## VP in Pnma
GGA-PBEsol results
volume: 12.9 Å³ per atom
observed: VP (P63/mmc): volume 13.62 Å³/atom (diffraction)

## V5WN6 in P-62m
GGA-PBEsol results
volume: 8.7 Å³ per atom

## Ga2InNAs2 in Imm2
GGA-PBEsol results
volume: 19.8 Å³ per atom

## ZnAl2S4 in R-3m
HSE06+D3(BJ) results
volume: 19.4 Å³ per atom
observed: ZnAl2S4 (Fd-3m): volume 17.88 Å³/atom (diffraction)

## SiC2P4 in Pn-3m
r²SCAN results
volume: 49.5 Å³ per atom

## C15 ZrCo2 in Fd-3m
GGA-PBEsol results
volume: 13.1 Å³ per atom
observed: volume 13.89 Å³/atom (diffraction)

## spinel CdIn2O4, -2% (110) biaxial strain
GGA-PBEsol results
volume: 13.6 Å³ per atom
observed: unstrained CdIn2O4 (Fd-3m): volume 13.75 Å³/atom (diffraction)

## AlSe in Pnnm
mBEEF results
volume: 26.9 Å³ per atom

## BaPt2As in I-42d, uniaxially strained by -3% along [110]
GGA-PBEsol results
volume: 26.9 Å³ per atom

## VIr in P21/m
SOGGA11 results
volume: 14.2 Å³ per atom
observed: VIr (P4/mmm): volume 13.79 Å³/atom (diffraction)

## MgSc2In in Pmmm
GGA-PBEsol results
volume: 22.0 Å³ per atom

## Ga7AlN5As3 in P3m1, -3% (0001) biaxial strain
GGA-PBEsol results
volume: 14.3 Å³ per atom

## Mg3TlN in Pm-3m
PET-OMAD-S (machine-learned potential) results
volume: 16.6 Å³ per atom

## Au2InGaSe4 in I-4
GGA-PBEsol results
volume: 25.6 Å³ per atom

## PtAgCu in I4mm
r2SCAN+SOC results
volume: 14.6 Å³ per atom

## InAl3Sb4 in Pmm2, -0.8% uniaxial strain along [100]
PET-MAD-S 1.6 (machine-learned potential) results
volume: 30.7 Å³ per atom